Simulation summary

TiMo2Pt2Al4 (space group C222, #21), external pressure of 4 GPa by HSE12s+SOC => density of states within about 0.2 eV of the Fermi energy 0.637 states/eV per atom
L10 FePt (space group P4/mmm), at 4 GPa by DFT-PBEsol => density of states within about 0.2 eV of the Fermi energy 0.633 states/eV per atom, mean Fermi speed 5.048 10⁵ m/s, spin polarisation of the electronic states near the Fermi level -32.55 %, largest local spin magnetic moment μ_spin 2.806 μ_B, orbital part of the moment on the most strongly magnetic element 0.060 μ_B; vs experimental value: FePt (P4/mmm): ordered moment 2.8 μB (for Fe, by neutron diffraction, on a bulk sample)
AgLi8 (space group I4/mmm) by DFT (r2SCAN) => density of states within about 0.2 eV of the Fermi energy 0.429 states/eV per atom
RuO2 (space group P42/mnm), +4.5% shear strain between [100] and [001] by DFT-PBEsol => density of states within about 0.2 eV of the Fermi energy 0.589 states/eV per atom, strain energy Es 7.489 meV atom⁻¹, tangential stress 5.190 GPa
SbSO (space group I4/mmm, #139), constrained to the BiSO lattice by DFT (LDA) => density of states within about 0.2 eV of the Fermi energy 0.165 states/eV per atom
Sc2Au4Cd3 (space group P-3m1) by HSEsol => density of states within about 0.2 eV of the Fermi energy 0.415 states/eV per atom
Nb3B2 (space group P4/mbm, #127) by DFT (r2SCAN) => density of states within about 0.2 eV of the Fermi energy 0.249 states/eV per atom
Hg2ZnSb2 (space group P3m1, #156), (0001) biaxial strain, ε = +1% by TM => density of states within about 0.2 eV of the Fermi energy 0.366 states/eV per atom, strain energy Es 1.099 meV atom⁻¹, average in-plane normal stress (+ tensile, − compressive) 0.813 GPa